DFT results

YVO4 [I41/amd] was studied in MGGAC, where its mean electron mass equals 1.25 electron masses.
Bi3RuTi2O9 [C2/m, #12] was studied in r2SCAN, where its mean distance from the Ti site to its 6 nearest neighbours equals 2.016 Å.
MgNi2Ga [P4/mmm] was studied in MACE-MPA-0 (machine-learned potential), where its energy relative to the Fm-3m order equals 20.32 meV/atom.
Fe2Co [P-3m1] (-2.4% biaxial strain in the (0001) plane) was studied in r2SCAN, where its volume equals 11.1 Å³ per atom.
SnO2 [Fd-3m, #227] was studied in HSE06, where its calculated smallest direct gap equals 3.671 eV. In the lab, SnO2 (rutile, P42/mnm) shows a band gap of 3.8 eV (powder, UV-vis-NIR diffuse reflectance).
TiAgGa [P63/mmc, #194] (+1% biaxial strain in the (0001) plane) was studied in r2SCAN, where its volume equals 16.5 Å³ per atom.
HfVO4 [P-421m] was studied in r2SCAN, where its density of states within about 0.4 eV of the Fermi level equals 0.344 states/eV per atom, its spin polarisation near the Fermi level equals 100 % and its largest spin moment on one atom equals 1.085 μB.
Within HSE06, B7NP6 [I-4m2] (+3% biaxial strain in the (001) plane, other dimensions held) is found to have a calculated band gap of 1.42 eV.
Hf2FeCd [P4/mmm] was studied in PBEsol, where its bulk modulus equals 123 GPa.
CdCuZn2O4 [P2/m, #10] was studied in r2SCAN, where its density of states within about 0.2 eV of the Fermi level equals 0.413 states/eV per atom.
Sc2Si4O11 [P-1, #2] (at 6 GPa) was studied in GW (G0W0@HSE06), where its calculated band gap equals 7.44 eV.
Within MACE-MPA-0 (machine-learned potential), NbWTi2O8 [C222, #21] (remark: doubtful: it relaxed to a cell whose proportions differ from the given one's by over 8%) is found to have a volume of 12.7 Å³ per atom.
ZrMnGe [I4/mmm, #139] (+1.5% uniaxial strain along [001]) was studied in LDA, where its density of states within about 0.2 eV of the Fermi level equals 0.848 states/eV per atom, its spin polarisation near the Fermi level equals 36.16 % and its largest spin moment on one atom equals 1.373 μB.
Within HSE06, Y2SiCrO8 [I-4, #82] is found to have a mean electron mass of 2.09 electron masses.
Within r2SCAN, Ba3Sr5Ti8O24 [P4/mmm, #123] (+3% biaxial strain in the (110) plane) (remark: doubtful) is found to have an energy relative to the unstrained cell of 22.73 meV/atom.
rhombohedral Gd6UO12 was studied in MACE-MPA-0 (machine-learned potential), where its lowest optical phonon at the zone centre (negative if imaginary) equals 80.62 cm⁻¹.
Within SevenNet-0 (machine-learned potential), FeAlGe [P4/nmm, #129] is found to have a shear modulus (Hill average) of 27.63 GPa, a Young's modulus (Hill average) of 76.85 GPa, an elastic constant C11 of 161.5 GPa, an elastic constant C12 of 80.91 GPa, an elastic constant C13 of 98.84 GPa and an elastic constant C33 of 180.4 GPa.
Within mBEEF, PbTiTeO6 [P-6c2, #188] is found to have a mean electron mass of 0.75 electron masses.
Within OFR2, V2Pt2Se5Te3 [P3m1, #156] is found to have a net moment of 0.21 μB per atom.
Ga8As3Sb5 [R3m, #160] was studied in r2SCAN, where its density equals 5.435 g/cm³, its mean distance to the nearest neighbour equals 2.546 Å, its lattice constant a equals 4.222 Å, its lattice constant c equals 82.62 Å and its mean distance from the Ga site to its 4 nearest neighbours equals 2.585 Å.
LuCuO2 [P63/mmc, #194] was studied in WC, where its energy of formation equals -2.36 eV per atom.
MnSe [P-3m1, #164] (+2% biaxial strain in the (0001) plane) was studied in LDA (VWN), where its calculated band gap equals 0.51 eV. Experimentally, unstrained MnSe (NaCl type, Fm-3m) has a band gap of 2.5 eV.
Sc6N [P-31m, #162] was studied in WC (remark: doubtful: it includes the strain energy of another functional's geometry), where its energy of formation equals -0.53 eV per atom.
Ni2CuIn [P4/mmm, #123] was studied in r2SCAN, where its volume equals 13.0 Å³ per atom.